Computed values

Formula	Symmetry	System	Theory	ΔE_f [eV atom⁻¹]	observed
In₃SeCl₇	#156	-	HSE06+D3	-1.21	-
TiOCl2	Immm	-	r²SCAN+D4	-2.34	-
TiAuCd₃	#129	-	r²SCAN+rVV10	-0.18	-
Ba3Ti3O6(BO3)2	Pmn21	no spin	r²SCAN	-3.22	-
Li2PtP2	P21/c	-	r²SCAN	-0.86	-
PON	Ima2	-	HSE06	-1.19	PON (alloy, I-42d): formation enthalpy = -371.7 kJ/mol, or -1.284 eV/atom (298 K, high-temperature solution calorimetry in sodium molybdate melt)
NbTeI	#160	-	r²SCAN+rVV10	-0.61	-
NaH	F-43m	-	r²SCAN	-0.22	NaH (NaCl type, Fm-3m): formation enthalpy = -56.6 kJ/mol (298 K)
NaHF2	Pnnm	-	HSE06	-2.33	NaHF2 (R-3m): formation enthalpy = -920.5 kJ/mol, or -2.385 eV/atom (298.15 K, evaluated thermochemical table)
copper germanium telluride	#44	-	rev-vdW-DF2	-0.06	Cu2GeTe3 (phase not stated): formation enthalpy = -92 kJ/mol (298 K, EMF)
Zn2PCl	Pna21	-	r²SCAN+rVV10	-0.67	-
LiMgCd₂	#225	-	r²SCAN	-0.18	-
holmium aluminium borate	#155	-	r²SCAN	-3.09	-
Cu3Te2	P4mm	-	r²SCAN	-0.04	-
ScInPb6	Fm-3m	-	r²SCAN+rVV10	-0.08	-
PbFCl-type CaBrF	P4/nmm	-	vdW-DF3-opt2	-3.15	-